DFT results

Ca3Al2N4 in C2/c, +2% uniaxial strain along [001] by DFT-PBE → strain energy 2.165 meV atom⁻¹, uniaxial stress (tension positive) 2.639 GPa
HgBr in I4/mmm, no. 139, uniaxial strain ε = -0.8% along [100] by r²SCAN+D3(BJ) → strain energy 0.011 meV atom⁻¹, uniaxial stress (tension positive) -0.009 GPa
SiPb in P6_3/mmc, no. 194 by optB86b-vdW (remark: doubtful) → Fermi velocity averaged over the Fermi surface 9.739 10⁵ m/s
paraelectric LiNbO3 in R-3c, at 6 GPa by HSE03 → calculated minimum direct band gap 3.668 eV [experiment: LiNbO3 (R3c) at ambient pressure: smallest direct gap 4.3 eV (single crystal, 298 K, direct transition)]
Au4C3 in R-3m, no. 166 by PET-OMat-S (machine-learned potential) (remark: doubtful: it relaxed to a cell whose proportions differ from the given one's by over 8%; without LO-TO splitting) → maximum zone-center phonon frequency (no LO-TO splitting) 498 cm⁻¹
Cd4SeSTe2 in P2/m, no. 10 by MACE-MPA-0 (machine-learned potential) → ΔH_f -0.38 eV/atom
Ga4Al2P3As3 in P3m1, no. 156, uniaxial strain ε = -0.5% along [11-20] by PET-OMat-S+D3(BJ) (machine-learned potential) → cell volume per atom 21.5 Å^3/atom
ZrSi7C8 in R3m, no. 160 by DFT-PBE → m_e* 0.86 m₀
Hf2ZrNbO8 in Pmm2 by PBEsol+SOC (remark: doubtful) → density of states within about 0.4 eV of the Fermi energy 0.247 states/eV per atom
BN in Fmm2, no. 42, under 3 GPa by GFN1-xTB (tight binding) → lowest Γ-point phonon frequency excluding acoustic modes (imaginary reported as negative) 621.5 cm⁻¹
Al5As4Sb in I-4m2, +0.5% biaxial strain in the (001) plane by PBE+D3(BJ) → cell volume per atom 24.1 Å^3/atom
cubic BaTiO3 in Pm-3m by DFT-r2SCAN → cell volume per atom 12.8 Å^3/atom [experiment: volume 12.86 Å³/atom (diffraction)]
B20 NiSi in P213 by DFT-PBEsol → unit cell dimension a 4.469 Å, density 6.457 g/cc, avg. NN distance r_NN 2.342 Å [experiment: NiSi (Pnma): density 5.927 g/cm³ (X-ray)]
WMoN2 in Pmma, no. 51, uniaxial strain ε = +1% along [010] by DFT-r2SCAN → cell volume per atom 10.1 Å^3/atom
MoTe2, atomically thin sheet by PW91 → ionisation energy 4.95 eV
W2MoO9 in Cmmm, -1% biaxial strain in the (010) plane by HSE06@PBE → calculated minimum direct band gap 2.582 eV